Computed values

formula; symmetry; case; theory; remark; result; experimental value
AuTlBr4; C2/m; -; r2SCAN+rVV10; -; V/N 32 Å³ per atom; -
AlP; P42/mnm; -; SG4; -; "lowest zone-center optical phonon frequency (negative if imaginary) 29.41 cm^-1; orientationally averaged electronic relative permittivity εr,∞ 8.159; direction-averaged n(0) 2.856; Δn (ne − no) -0.044"; "AlP (F-43m): electronic permittivity = 7.54; AlP (zincblende, F-43m): refractive index = 3 (300 K)"
Pt4CuAgGa2; Cmmm; -; r2SCAN; -; enthalpy of formation -0.4 eV per atom; -
ordered Ta0.25Nb0.75C; Pm-3m; -; MACE-MPA-0 (machine-learned potential); -; compression modulus 349 GPa; -
TaMoInC; P-6m2; -; PET-MAD-S 1.6 (machine-learned potential); -; "Voigt–Reuss–Hill shear modulus 69.36 GPa; VRH Young's modulus 181.1 GPa; elastic stiffness c11 226.1 GPa; elastic stiffness c12 96.71 GPa; elastic stiffness c13 124.8 GPa; elastic stiffness c33 267.4 GPa"; -
MoGeSi; C2/m; -; SevenNet-l3i5 (machine-learned potential); -; lowest zone-center optical phonon frequency (negative if imaginary) 119.2 cm^-1; -
CdP2; I4122; -; PBEsol; -; "Voigt–Reuss–Hill shear modulus 27.68 GPa; VRH Young's modulus 70.97 GPa; elastic stiffness c11 64.01 GPa; elastic stiffness c12 46.11 GPa; elastic stiffness c13 41.09 GPa"; -
Bi2O2Se; I4/mmm; +1.5% biaxial strain in the (110) plane; PBEsol; -; "cell parameter a 3.887 Å; c lattice constant 12.33 Å; crystallographic density Dx 9.430 g/cm^3; mean nearest-neighbour distance 2.511 Å; distance from oxygen to the closest atom in its first coordination shell 2.323 Å; d_max from O to its first coordination shell 2.323 Å"; unstrained Bi2O2Se (tetragonal layered, I4/mmm): a = 3.88, c = 12.16 Å
In3BN2P2; P-4m2; +0.75% biaxial strain in the (001) plane; PET-OMAD-S (machine-learned potential); -; lowest zone-center optical phonon frequency (negative if imaginary) 73.98 cm^-1; -
Mg2CuN2; C2/m; -; r2SCAN; without LO-TO splitting; ω_max(Γ) 702 cm^-1; -
Ta3Nb4; I4/mmm; -1.5% biaxial strain in the (110) plane; HSE06; -; V/N 18 Å³ per atom; -
NbVO5; Pmn21; -; r2SCAN+D3(BJ); doubtful: the cell and its end members may not have kept one structure; V2O5–Nb2O5 mixing energy (Pmmn endmembers as reference) 22.30 meV atom⁻¹; -
Zn5S2SeTe2; Cm; +2% biaxial strain in the (001) plane, other dimensions held; Stillinger-Weber (force field); without LO-TO splitting; ω_max(Γ) 414 cm^-1; -
PdAgSn4; P4/mmm; -; MACE-MPA-0 (machine-learned potential); -; lowest zone-center optical phonon frequency (negative if imaginary) 49.89 cm^-1; -
Al4SiC4; P63mc; -; r2SCAN+D3(BJ)-ATM; -; V/N 11 Å³ per atom; volume = 11.20 Å³/atom (298 K, diffraction)
Sc2Cl2IBr3; P1; -; HSE06+D3; -; average nearest-neighbor distance around Br (CN = 2) 2.653 Å; -
RhCu8; I4/mmm; -; r2SCAN; -; DOS within ~0.2 eV of EF 0.411 states/eV per atom; -
MgZrAuPd; F-43m; -; MS-PBEl; -; enthalpy of formation -0.7 eV per atom; -
AgMg2GaO4; I-42m; +3.38% shear strain between [001] and [100]; PET-OMAD-S (machine-learned potential); -; lowest zone-center optical phonon frequency (negative if imaginary) 82.39 cm^-1; -
Ba2BN2Br; R-3m; -; HSE06; -; theoretical minimum direct energy gap 3.917 eV; -
Cs2NaGaH6; Fm-3m; on the lattice of Cs2NaInH6; r2SCAN; -; theoretical minimum direct energy gap 1.780 eV; -
litharge (PbO); -; +1.5% biaxial strain in the (110) plane; optB88-vdW; -; "strain energy 1.869 meV atom⁻¹; average in-plane stress (σxx + σyy)/2 (tensile > 0) 1.189 GPa"; -
Sc4In2AlN7; R3m; -; PBEsol; doubtful; c-axis phonon thermal conductivity κph at T = 300 K 6.618 W m⁻¹ K⁻¹; -
TiCoSi; P4/nmm; -; HSE12s; -; theoretical bandgap energy 0.0 eV; -